Relaxed structures from a DFT study of Ag on Si's site in Si2CN4 (Aea2)

They can include metastable forms and reference structures, such as a clean host or a free molecule. Learned potentials proposed many of the starting structures, and made any amorphous part.

A periodic cell (1 Ag, 12 C, 48 N and 23 Si atoms, charge +1), relaxed in DD-RSH-CAM with forces of up to 0.16 eV/Å left:
84
Lattice="10.9346 0 0 5.4673 -6.963 -7.2743 5.4673 6.963 -7.2743" pbc="T T T"
C 16.33 0.059 -14.318
N 19.323 -1.21 -11.962
C 19.137 -0.031 -11.964
N 13.687 -1.203 -11.865
N 18.955 1.147 -11.939
C 13.679 -0.017 -11.698
N 13.647 1.16 -11.502
Si 15.659 -2.623 -9.768
Si 8.78 4.172 -9.783
Si 13.065 -4.174 -9.72
Si 10.355 -2.84 -9.687
Si 11.468 2.806 -9.715
Si 16.991 2.877 -9.721
Si 7.581 -4.109 -9.583
Si 14.226 4.167 -9.634
N 10.68 -1.183 -9.521
N 16.015 -1.04 -9.459
C 10.879 -0.004 -9.516
C 16.371 0.1 -9.516
N 11.073 1.175 -9.476
N 16.729 1.224 -9.523
N 14.215 -3.099 -9.02
N 7.544 3.268 -8.962
N 10.251 3.805 -8.968
N 11.582 -3.792 -8.937
N 8.858 -3.217 -8.881
N 12.959 3.207 -8.923
N 15.709 3.69 -8.89
N 16.868 -3.536 -8.798
N 5.765 -3.663 -7.531
Si 14.1 -2.744 -7.37
Si 11.492 -4.118 -7.25
Si 7.697 2.761 -7.309
Si 13.025 2.808 -7.258
Si 10.344 4.202 -7.285
Si 8.824 -2.864 -7.167
N 8.107 1.138 -7.164
Si 15.812 3.849 -7.218
C 8.226 -0.052 -7.092
N 13.229 1.146 -7.051
N 10.613 5.856 -7.079
Ag 7.004 -5.789 -6.954
N 11.092 -5.736 -6.966
N 8.336 -1.233 -6.988
N 13.842 -1.151 -6.99
C 13.536 0.003 -7.047
N 5.238 5.524 -6.92
C 5.811 6.511 -6.866
N 15.754 -3.178 -6.802
N 13.051 -3.805 -6.555
N 10.421 -3.017 -6.51
N 6.158 3.008 -6.51
N 11.575 3.294 -6.484
N 8.844 3.776 -6.53
N 7.949 -3.993 -6.357
N 14.316 3.6 -6.448
Si 5.074 -2.93 -4.953
Si 13.191 -4.166 -4.881
N 5.407 -1.289 -4.906
Si 8.625 4.149 -4.871
Si 10.483 -2.723 -4.819
C 5.509 -0.111 -4.755
Si 5.953 2.699 -4.823
Si 11.381 2.895 -4.82
Si 14.142 4.093 -4.797
Si 7.86 -4.182 -4.74
C 10.906 0.09 -4.581
N 5.604 1.064 -4.573
N 10.999 1.279 -4.592
N 10.813 -1.093 -4.513
N 3.548 -3.251 -4.183
N 6.259 -3.815 -4.115
N 11.722 -3.692 -4.098
N 7.45 3.131 -4.114
N 4.716 3.675 -4.075
N 10.149 3.853 -4.106
N 9.008 -3.134 -4.001
N 12.848 3.268 -3.968
N 2.948 -1.108 -2.413
C 2.618 0.027 -2.299
N 8.442 -1.161 -2.052
C 8.234 0.011 -2.126
N 2.26 1.171 -2.125
N 8.037 1.188 -2.148

A periodic cell (1 Ag, 12 C, 48 N and 23 Si atoms, net moment 1 μB), relaxed in DD-RSH-CAM with forces of up to 0.14 eV/Å left:
84
Lattice="10.9346 0 0 5.4673 -6.963 -7.2743 5.4673 6.963 -7.2743" pbc="T T T"
C 16.385 0.023 -14.373
C 10.782 -0.207 -13.75
N 10.721 0.876 -13.253
N 13.818 -1.136 -11.983
N 19.378 -1.159 -11.92
C 13.687 0.044 -11.92
C 19.106 0.002 -11.925
N 18.803 1.153 -11.884
N 13.572 1.232 -11.817
Si 7.701 -4.133 -9.751
Si 13.174 -4.109 -9.71
Si 10.44 -2.79 -9.724
Si 15.898 -2.79 -9.725
Si 16.93 2.833 -9.708
Si 11.479 2.852 -9.697
Si 8.718 4.135 -9.68
Si 14.227 4.192 -9.673
N 10.754 -1.143 -9.506
N 16.205 -1.147 -9.464
C 10.959 0.032 -9.526
C 16.388 0.027 -9.505
N 11.165 1.205 -9.492
N 16.562 1.207 -9.497
N 17.122 -3.773 -9.15
N 11.672 -3.724 -8.951
N 8.944 -3.2 -8.971
N 14.389 -3.165 -8.948
N 7.499 3.184 -8.936
N 12.975 3.254 -8.941
N 10.235 3.776 -8.941
N 15.72 3.772 -8.934
Ag 5.806 -4.806 -7.47
Si 11.494 -4.137 -7.292
Si 8.796 -2.799 -7.316
Si 14.141 -2.742 -7.302
Si 7.681 2.787 -7.28
Si 13.132 2.871 -7.277
Si 15.908 4.093 -7.262
Si 10.395 4.167 -7.278
N 11.123 -5.766 -7.094
N 13.725 -1.133 -7.131
C 8.199 -0.03 -7.083
C 13.595 0.052 -7.118
N 8.079 1.149 -7.084
N 13.455 1.227 -7.065
N 10.706 5.815 -7.068
N 8.314 -1.221 -7.035
N 5.421 5.665 -6.987
N 7.68 -3.844 -6.492
N 12.998 -3.765 -6.521
N 10.28 -3.176 -6.526
N 15.65 -2.973 -6.476
N 6.17 3.083 -6.524
N 11.636 3.252 -6.522
N 8.89 3.763 -6.537
N 14.387 3.763 -6.53
Si 8.736 4.184 -4.88
Si 14.239 4.164 -4.876
Si 13.127 -4.155 -4.843
Si 7.712 -4.114 -4.779
Si 4.912 -2.787 -4.779
Si 10.422 -2.764 -4.849
Si 6.031 2.813 -4.843
Si 11.48 2.875 -4.848
N 10.752 -1.121 -4.676
C 10.936 0.058 -4.675
N 5.192 -1.145 -4.574
C 5.461 0.018 -4.582
N 11.115 1.235 -4.639
N 5.726 1.175 -4.544
N 13.027 3.199 -4.152
N 6.195 -3.694 -4.086
N 11.639 -3.712 -4.092
N 3.432 -3.256 -4.055
N 8.926 -3.129 -4.066
N 7.53 3.231 -4.101
N 4.807 3.775 -4.113
N 10.243 3.848 -4.137
N 2.903 -1.184 -2.224
N 8.425 -1.132 -2.169
C 2.741 -0.002 -2.234
C 8.245 0.044 -2.202
N 2.575 1.18 -2.197
N 8.068 1.223 -2.191

A periodic cell (1 Ag, 12 C, 48 N and 23 Si atoms, charge -1), relaxed in DD-RSH-CAM with forces of up to 0.17 eV/Å left:
84
Lattice="10.9346 0 0 5.4673 -6.963 -7.2743 5.4673 6.963 -7.2743" pbc="T T T"
C 16.366 0.039 -14.374
C 10.879 -0.163 -13.787
N 10.896 0.928 -13.287
N 13.837 -1.156 -11.948
N 19.383 -1.147 -11.925
C 19.117 0.017 -11.934
N 18.83 1.17 -11.901
C 13.68 0.025 -11.842
N 13.53 1.196 -11.686
Si 7.721 -4.122 -9.73
Si 13.165 -4.107 -9.704
Si 10.436 -2.786 -9.722
Si 15.88 -2.765 -9.698
Si 11.485 2.861 -9.727
Si 16.939 2.855 -9.71
Si 8.73 4.142 -9.693
Si 14.216 4.179 -9.704
N 10.75 -1.136 -9.533
N 16.201 -1.123 -9.489
C 10.95 0.041 -9.532
C 16.385 0.051 -9.514
N 11.145 1.215 -9.482
N 16.566 1.228 -9.5
N 17.146 -3.716 -9.08
N 11.662 -3.724 -8.958
N 8.95 -3.201 -8.965
N 14.382 -3.164 -8.954
N 7.506 3.199 -8.929
N 12.976 3.255 -8.945
N 10.243 3.781 -8.948
N 15.72 3.795 -8.942
Ag 5.894 -4.662 -7.407
Si 11.482 -4.109 -7.29
Si 8.752 -2.868 -7.283
Si 14.178 -2.755 -7.274
Si 7.692 2.779 -7.273
Si 13.136 2.86 -7.282
Si 15.905 4.103 -7.266
Si 10.397 4.175 -7.286
N 13.623 -1.143 -7.188
N 11.096 -5.75 -7.1
N 8.342 -1.224 -7.073
C 8.207 -0.043 -7.097
C 13.55 0.04 -7.138
N 8.076 1.146 -7.082
N 13.461 1.23 -7.051
N 10.698 5.826 -7.065
N 5.392 5.696 -6.993
N 7.721 -3.941 -6.513
N 12.977 -3.766 -6.528
N 10.297 -3.125 -6.537
N 15.618 -2.997 -6.5
N 6.174 3.109 -6.52
N 11.642 3.266 -6.517
N 8.902 3.764 -6.523
N 14.386 3.773 -6.525
Si 13.138 -4.128 -4.858
Si 4.917 -2.801 -4.87
Si 10.415 -2.771 -4.862
Si 11.48 2.869 -4.851
Si 8.74 4.176 -4.862
Si 14.233 4.173 -4.867
Si 7.697 -4.155 -4.849
Si 6.027 2.796 -4.837
C 10.934 0.052 -4.654
N 10.739 -1.123 -4.626
C 5.452 0.005 -4.551
N 11.126 1.229 -4.636
N 5.194 -1.151 -4.493
N 5.709 1.174 -4.546
N 6.193 -3.702 -4.107
N 11.642 -3.706 -4.093
N 3.438 -3.239 -4.061
N 8.921 -3.158 -4.093
N 7.531 3.213 -4.102
N 13.01 3.219 -4.125
N 4.803 3.781 -4.117
N 10.253 3.826 -4.107
N 2.887 -1.179 -2.204
N 8.426 -1.136 -2.203
C 2.723 0.001 -2.236
C 8.241 0.04 -2.219
N 2.543 1.182 -2.222
N 8.063 1.219 -2.188

A periodic cell (1 Ag, 12 C, 48 N and 23 Si atoms, charge -2, net moment 1 μB), relaxed in DD-RSH-CAM with forces of up to 0.12 eV/Å left:
84
Lattice="10.9346 0 0 5.4673 -6.963 -7.2743 5.4673 6.963 -7.2743" pbc="T T T"
C 16.375 0.041 -14.382
C 10.835 -0.255 -13.753
N 10.762 0.805 -13.232
N 19.367 -1.17 -11.948
N 13.845 -1.132 -11.927
C 19.115 -0.002 -11.948
N 18.826 1.151 -11.9
C 13.667 0.049 -11.845
N 13.503 1.219 -11.709
Si 7.704 -4.15 -9.749
Si 13.176 -4.105 -9.699
Si 10.424 -2.795 -9.72
Si 15.907 -2.834 -9.702
Si 16.937 2.81 -9.714
Si 11.473 2.864 -9.727
Si 8.714 4.122 -9.681
Si 14.229 4.168 -9.694
N 16.237 -1.178 -9.491
N 10.735 -1.138 -9.548
C 10.941 0.037 -9.544
C 16.411 -0.004 -9.518
N 11.143 1.212 -9.489
N 16.582 1.178 -9.507
N 17.127 -3.822 -9.151
N 11.667 -3.72 -8.955
N 8.94 -3.219 -8.966
N 14.393 -3.177 -8.944
N 7.499 3.162 -8.925
N 12.966 3.258 -8.947
N 15.715 3.732 -8.939
N 10.23 3.771 -8.933
Ag 5.847 -4.712 -7.355
Si 11.494 -4.101 -7.284
Si 8.749 -2.882 -7.277
Si 14.192 -2.734 -7.266
N 13.521 -1.15 -7.272
Si 7.693 2.766 -7.265
Si 13.124 2.854 -7.287
Si 15.917 4.07 -7.266
Si 10.388 4.176 -7.278
C 13.489 0.031 -7.182
N 11.106 -5.748 -7.104
N 8.401 -1.212 -7.109
C 8.262 -0.035 -7.104
N 8.142 1.156 -7.059
N 13.433 1.221 -7.061
N 10.709 5.827 -7.078
N 5.474 5.62 -7.019
N 7.689 -3.874 -6.49
N 12.992 -3.77 -6.525
N 10.309 -3.122 -6.535
N 15.609 -2.864 -6.465
N 6.169 3.045 -6.52
N 11.633 3.263 -6.52
N 8.884 3.784 -6.526
N 14.385 3.75 -6.54
Si 7.681 -4.114 -4.857
Si 13.149 -4.144 -4.859
Si 4.901 -2.76 -4.85
Si 10.419 -2.783 -4.856
Si 8.736 4.198 -4.861
Si 14.241 4.152 -4.885
Si 6.033 2.789 -4.832
Si 11.482 2.869 -4.849
C 10.944 0.043 -4.662
N 11.12 1.221 -4.665
N 10.763 -1.136 -4.619
C 5.452 0.013 -4.452
N 5.741 1.173 -4.494
N 5.17 -1.135 -4.34
N 13.028 3.196 -4.157
N 6.181 -3.679 -4.095
N 11.644 -3.735 -4.097
N 8.924 -3.155 -4.081
N 7.532 3.228 -4.096
N 4.806 3.771 -4.116
N 10.245 3.825 -4.128
N 3.431 -3.253 -4.044
C 2.752 -0.024 -2.257
N 2.643 1.16 -2.305
N 2.86 -1.212 -2.171
N 8.457 -1.143 -2.17
C 8.249 0.031 -2.21
N 8.044 1.205 -2.209

A periodic cell (1 Ag, 12 C, 48 N and 23 Si atoms, charge -3), relaxed in DD-RSH-CAM with forces of up to 0.12 eV/Å left:
84
Lattice="10.9346 0 0 5.4673 -6.963 -7.2743 5.4673 6.963 -7.2743" pbc="T T T"
C 16.387 0.048 -14.389
C 10.786 -0.335 -13.695
N 10.62 0.637 -13.057
N 19.305 -1.189 -11.937
N 13.83 -1.11 -11.927
C 19.089 -0.014 -11.942
C 13.656 0.076 -11.865
N 18.804 1.141 -11.89
N 13.502 1.248 -11.746
Si 7.68 -4.166 -9.751
Si 13.178 -4.096 -9.705
Si 15.924 -2.881 -9.703
Si 10.41 -2.796 -9.724
Si 16.941 2.782 -9.717
Si 11.476 2.871 -9.733
Si 8.715 4.117 -9.68
Si 14.242 4.165 -9.681
N 10.736 -1.135 -9.561
C 10.947 0.039 -9.557
N 16.26 -1.209 -9.484
C 16.435 -0.038 -9.515
N 16.609 1.147 -9.508
N 11.155 1.213 -9.496
N 17.093 -3.912 -9.224
N 11.664 -3.717 -8.964
N 8.929 -3.217 -8.974
N 14.385 -3.165 -8.953
N 7.5 3.154 -8.93
N 12.965 3.262 -8.943
N 15.718 3.694 -8.937
N 10.23 3.764 -8.928
Ag 5.709 -4.803 -7.263
Si 11.507 -4.089 -7.288
Si 8.759 -2.868 -7.277
Si 14.201 -2.718 -7.272
N 13.47 -1.149 -7.305
Si 7.696 2.778 -7.266
Si 13.125 2.858 -7.283
Si 15.931 4.072 -7.274
Si 10.39 4.18 -7.277
N 8.487 -1.17 -7.163
C 13.461 0.031 -7.199
N 11.119 -5.741 -7.107
C 8.319 -0.002 -7.119
N 13.428 1.222 -7.064
N 5.525 5.603 -7.085
N 10.723 5.834 -7.089
N 8.18 1.187 -7.037
N 7.686 -3.767 -6.468
N 13.008 -3.769 -6.527
N 10.334 -3.111 -6.538
N 6.168 3.027 -6.523
N 11.633 3.269 -6.516
N 8.876 3.814 -6.534
N 14.394 3.751 -6.55
N 15.598 -2.759 -6.449
Si 13.154 -4.151 -4.86
Si 7.684 -4.065 -4.88
Si 10.426 -2.782 -4.854
Si 14.239 4.146 -4.894
Si 8.733 4.226 -4.866
Si 4.902 -2.735 -4.845
Si 6.037 2.796 -4.835
Si 11.483 2.879 -4.834
C 10.944 0.047 -4.664
N 11.1 1.226 -4.685
N 10.783 -1.135 -4.609
N 5.739 1.186 -4.476
C 5.452 0.027 -4.412
N 5.173 -1.119 -4.277
N 13.049 3.169 -4.18
N 6.184 -3.656 -4.091
N 11.649 -3.741 -4.097
N 8.94 -3.146 -4.061
N 7.533 3.242 -4.103
N 4.811 3.784 -4.127
N 10.237 3.848 -4.147
N 3.434 -3.261 -4.042
C 2.774 -0.032 -2.267
N 2.699 1.151 -2.337
N 2.861 -1.223 -2.168
N 8.475 -1.139 -2.151
C 8.259 0.034 -2.209
N 8.035 1.204 -2.232

A periodic cell (1 Ag, 12 C, 48 N and 23 Si atoms, charge -1, net moment 2 μB), relaxed in DD-RSH-CAM with forces of up to 0.13 eV/Å left:
84
Lattice="10.9346 0 0 5.4673 -6.963 -7.2743 5.4673 6.963 -7.2743" pbc="T T T"
C 16.381 0.026 -14.376
C 10.785 -0.241 -13.73
N 10.705 0.821 -13.205
N 13.829 -1.138 -11.971
N 19.373 -1.169 -11.935
C 13.689 0.041 -11.886
C 19.107 -0.005 -11.933
N 18.805 1.146 -11.884
N 13.567 1.223 -11.754
Si 7.682 -4.132 -9.737
Si 13.17 -4.106 -9.706
Si 10.434 -2.798 -9.732
Si 15.898 -2.807 -9.714
Si 16.938 2.826 -9.709
Si 11.478 2.854 -9.713
Si 8.727 4.138 -9.696
Si 14.23 4.181 -9.667
N 16.203 -1.15 -9.504
N 10.753 -1.147 -9.529
C 10.952 0.03 -9.54
C 16.397 0.02 -9.522
N 11.149 1.205 -9.496
N 16.584 1.199 -9.498
N 17.114 -3.778 -9.121
N 11.66 -3.732 -8.955
N 8.937 -3.192 -8.977
N 14.38 -3.163 -8.956
N 7.506 3.188 -8.94
N 12.975 3.241 -8.943
N 10.238 3.772 -8.943
N 15.722 3.757 -8.931
Ag 5.69 -4.743 -7.381
Si 11.493 -4.127 -7.29
Si 8.781 -2.801 -7.318
Si 14.207 -2.771 -7.278
Si 7.686 2.795 -7.282
Si 13.133 2.841 -7.279
Si 15.913 4.086 -7.258
Si 10.398 4.165 -7.283
N 11.106 -5.762 -7.095
N 8.341 -1.203 -7.064
N 13.656 -1.166 -7.149
C 8.224 -0.015 -7.097
C 13.564 0.018 -7.124
N 8.11 1.166 -7.083
N 13.449 1.204 -7.063
N 10.715 5.814 -7.071
N 5.453 5.642 -6.996
N 7.749 -3.88 -6.48
N 12.99 -3.772 -6.528
N 10.271 -3.172 -6.525
N 15.668 -2.995 -6.493
N 6.173 3.068 -6.522
N 11.636 3.244 -6.522
N 14.386 3.744 -6.533
N 8.892 3.774 -6.534
Si 13.141 -4.154 -4.856
Si 4.919 -2.8 -4.85
Si 8.737 4.184 -4.873
Si 14.234 4.151 -4.88
Si 7.713 -4.122 -4.782
Si 10.422 -2.778 -4.846
Si 6.031 2.785 -4.84
Si 11.479 2.868 -4.847
N 10.753 -1.132 -4.661
C 10.937 0.047 -4.672
N 11.114 1.223 -4.647
N 5.191 -1.16 -4.458
C 5.46 -0.004 -4.528
N 5.732 1.158 -4.538
N 6.199 -3.697 -4.094
N 11.646 -3.719 -4.094
N 3.44 -3.255 -4.065
N 8.933 -3.142 -4.056
N 7.528 3.225 -4.103
N 13.019 3.198 -4.146
N 4.802 3.76 -4.12
N 10.242 3.832 -4.133
N 2.891 -1.188 -2.209
N 8.432 -1.139 -2.161
C 2.744 -0.003 -2.244
C 8.243 0.037 -2.202
N 2.593 1.179 -2.236
N 8.056 1.215 -2.2

A periodic cell (1 Ag, 12 C, 48 N and 23 Si atoms, charge +3), relaxed in DD-RSH-CAM with forces of up to 0.15 eV/Å left:
84
Lattice="10.9346 0 0 5.4673 -6.963 -7.2743 5.4673 6.963 -7.2743" pbc="T T T"
C 16.357 0.058 -14.265
C 11.18 -0.088 -13.983
N 18.945 1.281 -11.971
C 19.155 0.12 -11.918
N 19.395 -1.054 -11.829
N 13.527 1.038 -11.673
C 13.818 -0.08 -11.499
N 14.143 -1.277 -11.301
Si 15.27 -2.138 -10.071
Si 16.92 2.939 -9.684
Si 13.115 -4.084 -9.632
Si 10.447 -2.71 -9.588
N 10.836 -1.114 -9.636
Si 11.46 2.86 -9.592
Si 8.72 4.138 -9.625
Si 14.172 4.23 -9.627
C 10.98 0.064 -9.47
C 16.449 0.13 -9.458
N 16.354 -1.08 -9.429
N 16.546 1.301 -9.446
N 11.145 1.223 -9.302
N 11.621 -3.709 -8.878
N 8.924 -3.199 -8.925
N 14.319 -3.016 -8.95
N 7.471 3.216 -8.884
N 12.962 3.272 -8.873
N 10.221 3.802 -8.871
N 15.704 3.876 -8.894
Si 8.63 -2.874 -7.273
Si 14.228 -2.68 -7.251
Si 11.463 -4.114 -7.219
Si 7.617 2.759 -7.241
Si 13.099 2.914 -7.209
Si 15.862 4.101 -7.228
Si 10.352 4.225 -7.216
N 8.205 -1.261 -7.056
C 8.077 -0.071 -7.06
N 11.217 -5.759 -6.985
N 13.954 -1.036 -7.026
C 13.725 0.134 -6.99
N 7.945 1.117 -7.028
N 13.505 1.304 -6.93
N 5.415 5.781 -6.882
N 10.555 5.876 -6.947
Ag 5.69 -4.818 -6.752
N 12.954 -3.604 -6.493
N 10.133 -3.251 -6.477
N 11.612 3.339 -6.457
N 8.811 3.78 -6.5
N 14.344 3.907 -6.502
N 7.62 -4.02 -6.415
N 15.692 -3.084 -6.402
N 6.106 3.159 -6.442
Si 8.659 4.047 -4.855
Si 14.095 4.303 -4.875
Si 13.13 -4.021 -4.832
Si 10.349 -2.772 -4.827
C 10.858 0.045 -4.799
N 11.101 1.21 -4.816
Si 5.923 2.732 -4.784
Si 11.432 2.857 -4.814
Si 7.695 -4.197 -4.696
Si 4.958 -2.816 -4.732
N 10.609 -1.119 -4.734
N 5.66 1.119 -4.577
C 5.51 -0.059 -4.502
N 5.362 -1.227 -4.369
N 11.624 -3.655 -4.069
N 12.959 3.249 -4.121
N 10.163 3.754 -4.077
N 6.164 -3.843 -4.015
N 3.437 -3.177 -4.01
N 8.896 -3.217 -3.994
N 7.388 3.24 -4.04
N 4.543 3.551 -3.914
Si 3.117 2.71 -2.949
N 3.217 1.116 -2.627
C 3.067 -0.048 -2.391
N 8.346 -1.095 -2.18
C 8.178 0.083 -2.164
N 2.885 -1.183 -2.111
N 10.97 0.635 -2.133
N 8.042 1.27 -2.1
N 11.333 1.632 -1.959

A periodic cell (1 Ag, 12 C, 48 N and 23 Si atoms, charge +3, net moment 2 μB), relaxed in DD-RSH-CAM with forces of up to 0.18 eV/Å left:
84
Lattice="10.9346 0 0 5.4673 -6.963 -7.2743 5.4673 6.963 -7.2743" pbc="T T T"
C 16.348 0.066 -14.281
C 10.919 -0.154 -13.836
C 19.118 0.088 -11.9
N 18.869 1.243 -11.917
N 19.384 -1.08 -11.84
N 13.568 1.084 -11.734
C 13.833 -0.037 -11.534
N 14.134 -1.235 -11.312
Si 15.256 -2.107 -10.069
N 10.865 -1.113 -9.663
Si 16.918 2.949 -9.678
Si 13.13 -4.078 -9.65
Si 10.477 -2.709 -9.606
Si 11.469 2.871 -9.616
Si 8.725 4.125 -9.628
Si 14.184 4.244 -9.62
C 11.001 0.067 -9.515
N 16.337 -1.067 -9.392
C 16.448 0.141 -9.438
N 11.159 1.229 -9.364
N 16.557 1.309 -9.44
N 14.292 -2.979 -8.966
N 11.642 -3.71 -8.888
N 8.963 -3.181 -8.917
N 7.472 3.221 -8.882
N 12.957 3.289 -8.878
N 10.226 3.794 -8.874
N 15.699 3.861 -8.876
Si 8.736 -2.826 -7.261
Si 14.152 -2.656 -7.271
Si 11.485 -4.114 -7.229
Si 7.619 2.771 -7.237
Si 13.061 2.916 -7.212
Si 15.839 4.05 -7.209
Si 10.343 4.233 -7.216
C 8.123 -0.045 -7.052
N 11.191 -5.748 -6.994
N 8.251 -1.235 -7.042
N 13.911 -1.023 -7.039
C 13.657 0.141 -7.012
N 7.988 1.14 -7.026
N 10.553 5.882 -6.97
N 13.421 1.301 -6.95
N 5.305 5.698 -6.804
Ag 5.705 -5.061 -6.724
N 12.987 -3.662 -6.488
N 10.232 -3.187 -6.482
N 8.795 3.813 -6.509
N 14.326 3.843 -6.491
N 7.663 -3.907 -6.414
N 15.585 -3.165 -6.412
N 6.102 3.121 -6.447
N 11.595 3.357 -6.441
Si 8.653 4.083 -4.864
Si 14.09 4.276 -4.875
Si 13.116 -4.061 -4.818
Si 10.381 -2.738 -4.822
C 10.852 0.079 -4.761
N 11.058 1.25 -4.785
Si 5.93 2.729 -4.785
Si 11.418 2.885 -4.79
Si 7.731 -4.148 -4.701
Si 4.935 -2.833 -4.739
N 10.639 -1.09 -4.684
C 5.517 -0.063 -4.572
N 5.686 1.112 -4.555
N 5.358 -1.238 -4.539
N 11.632 -3.641 -4.057
N 12.952 3.25 -4.089
N 7.389 3.262 -4.051
N 10.151 3.798 -4.078
N 6.186 -3.805 -4.039
N 3.443 -3.231 -4.007
N 8.921 -3.178 -3.987
N 4.55 3.545 -3.919
Si 3.123 2.718 -2.925
N 3.253 1.127 -2.599
C 3.097 -0.044 -2.402
N 2.913 -1.186 -2.162
N 8.351 -1.086 -2.162
C 8.203 0.094 -2.168
N 11.053 0.508 -2.068
N 8.08 1.283 -2.131
N 11.402 1.517 -1.938

A periodic cell (1 Ag, 12 C, 48 N and 23 Si atoms, net moment 3 μB), relaxed in DD-RSH-CAM with forces of up to 0.14 eV/Å left:
84
Lattice="10.9346 0 0 5.4673 -6.963 -7.2743 5.4673 6.963 -7.2743" pbc="T T T"
C 16.385 0.037 -14.374
C 10.77 -0.299 -13.744
N 10.658 0.78 -13.22
N 19.366 -1.157 -11.968
N 13.806 -1.132 -11.97
C 19.101 0.008 -11.942
C 13.677 0.05 -11.907
N 18.839 1.167 -11.894
N 13.528 1.233 -11.816
Si 7.699 -4.123 -9.732
Si 13.165 -4.101 -9.707
Si 10.438 -2.778 -9.727
Si 15.881 -2.79 -9.719
Si 16.956 2.817 -9.724
Si 11.472 2.87 -9.716
Si 8.729 4.159 -9.702
Si 14.228 4.192 -9.667
N 10.753 -1.13 -9.52
N 16.203 -1.147 -9.486
C 10.953 0.046 -9.534
C 16.411 0.02 -9.511
N 11.152 1.221 -9.508
N 16.615 1.196 -9.495
N 17.113 -3.763 -9.134
N 11.656 -3.725 -8.955
N 8.94 -3.172 -8.972
N 14.378 -3.164 -8.955
N 7.507 3.211 -8.94
N 12.97 3.258 -8.947
N 15.719 3.726 -8.933
N 10.237 3.793 -8.945
Ag 5.765 -4.675 -7.364
Si 11.495 -4.118 -7.287
Si 8.799 -2.775 -7.313
Si 14.199 -2.755 -7.285
Si 7.707 2.807 -7.29
Si 13.112 2.842 -7.287
Si 15.882 3.96 -7.272
Si 10.402 4.182 -7.282
N 13.662 -1.149 -7.15
N 11.113 -5.751 -7.09
N 8.343 -1.186 -7.053
C 8.217 0 -7.09
C 13.567 0.032 -7.127
N 8.093 1.181 -7.079
N 13.455 1.22 -7.069
N 5.413 5.627 -7.063
N 10.718 5.826 -7.069
N 7.738 -3.841 -6.483
N 12.996 -3.764 -6.534
N 10.281 -3.156 -6.525
N 15.66 -2.98 -6.5
N 6.195 3.113 -6.508
N 11.634 3.256 -6.522
N 14.379 3.745 -6.533
N 8.892 3.796 -6.537
Si 13.145 -4.129 -4.862
Si 4.921 -2.774 -4.859
Si 8.739 4.19 -4.872
Si 14.23 4.159 -4.87
Si 7.715 -4.09 -4.781
Si 10.431 -2.76 -4.849
Si 6.033 2.801 -4.821
Si 11.475 2.877 -4.849
N 10.762 -1.119 -4.655
C 10.94 0.061 -4.665
N 11.111 1.238 -4.636
N 5.205 -1.142 -4.468
C 5.456 0.016 -4.536
N 5.708 1.184 -4.545
N 6.191 -3.687 -4.103
N 11.649 -3.713 -4.099
N 3.444 -3.229 -4.07
N 8.938 -3.128 -4.054
N 7.531 3.233 -4.102
N 13.016 3.209 -4.138
N 4.808 3.793 -4.121
N 10.243 3.846 -4.134
N 2.894 -1.17 -2.203
C 2.747 0.014 -2.226
C 8.264 0.046 -2.186
N 2.589 1.196 -2.195
N 8.051 1.217 -2.203
N 8.492 -1.125 -2.112

A periodic cell (12 C, 48 N and 24 Si atoms), relaxed in DD-RSH-CAM with forces of up to 0.16 eV/Å left:
84
Lattice="10.9346 0 0 5.4673 -6.963 -7.2743 5.4673 6.963 -7.2743" pbc="T T T"
C 10.947 -0.007 -14.341
C 16.412 -0.005 -14.342
N 13.872 -1.182 -11.912
N 19.339 -1.18 -11.903
C 13.678 -0.006 -11.916
C 19.147 -0.004 -11.921
N 13.483 1.17 -11.88
N 18.956 1.172 -11.898
Si 7.688 -4.153 -9.691
Si 13.15 -4.152 -9.689
Si 10.416 -2.82 -9.687
Si 15.886 -2.833 -9.689
Si 11.475 2.815 -9.69
Si 16.941 2.804 -9.688
Si 8.736 4.137 -9.685
Si 14.21 4.139 -9.687
N 10.757 -1.18 -9.471
N 16.232 -1.192 -9.476
C 10.944 -0.003 -9.494
C 16.415 -0.015 -9.497
N 11.129 1.174 -9.476
N 16.596 1.164 -9.477
N 11.648 -3.763 -8.931
N 17.116 -3.778 -8.931
N 8.913 -3.208 -8.93
N 14.383 -3.214 -8.929
N 7.512 3.182 -8.931
N 12.977 3.2 -8.929
N 15.712 3.748 -8.93
N 10.244 3.759 -8.933
Si 6.012 -4.156 -7.261
Si 11.478 -4.151 -7.265
Si 8.743 -2.826 -7.263
Si 14.213 -2.825 -7.263
Si 7.681 2.807 -7.261
Si 13.147 2.81 -7.264
Si 10.415 4.14 -7.265
Si 15.881 4.141 -7.266
C 8.208 -0.01 -7.062
C 13.68 -0.008 -7.072
N 13.479 1.167 -7.054
N 16.212 5.782 -7.055
N 5.682 -5.796 -7.034
N 11.14 -5.792 -7.048
N 8.403 -1.186 -7.044
N 13.88 -1.182 -7.05
N 8.011 1.165 -7.039
N 10.749 5.782 -7.047
N 7.514 -3.769 -6.502
N 12.981 -3.764 -6.505
N 10.246 -3.212 -6.506
N 15.715 -3.212 -6.505
N 6.177 3.201 -6.506
N 11.645 3.196 -6.507
N 8.913 3.75 -6.506
N 14.381 3.748 -6.506
Si 7.683 -4.153 -4.835
Si 13.15 -4.15 -4.838
Si 4.946 -2.821 -4.839
Si 10.413 -2.824 -4.84
Si 6.008 2.814 -4.839
Si 11.479 2.81 -4.84
Si 8.743 4.138 -4.84
Si 14.208 4.141 -4.841
N 5.275 -1.178 -4.622
N 10.747 -1.181 -4.628
C 5.474 -0.003 -4.643
C 10.95 -0.007 -4.644
N 5.67 1.173 -4.623
N 11.153 1.167 -4.618
N 6.179 -3.761 -4.082
N 11.645 -3.766 -4.08
N 3.444 -3.207 -4.078
N 8.913 -3.211 -4.078
N 7.511 3.2 -4.08
N 12.979 3.202 -4.08
N 10.246 3.749 -4.082
N 4.778 3.757 -4.08
N 2.903 -1.192 -2.181
N 8.412 -1.181 -2.197
C 2.746 -0.009 -2.221
C 8.213 -0.006 -2.22
N 2.585 1.172 -2.216
N 8.013 1.169 -2.202
